Benchmark for leiteite (ZnAs2O4)

Volume. Calculations give 14.62 Å³/atom with r²SCAN, 14.1 Å³/atom with r2SCAN+rVV10 and 14.21 Å³/atom with r2SCAN+D4. Experiment gives 14.33 Å³/atom (diffraction).

Density. Calculations give 4.7 g/cm³ with r2SCAN+rVV10, 4.66 g/cm³ with r2SCAN+D4 and 4.53 g/cm³ with r²SCAN. Experiment gives 4.62 g/cm³ (leiteite, single crystal).

Highest zone-center phonon (calculated without LO-TO splitting). Calculations give 803 cm⁻¹ with r2SCAN+rVV10. Experiment gives 807 cm⁻¹ (monoclinic leiteite, single crystal, polarised Raman microscopy).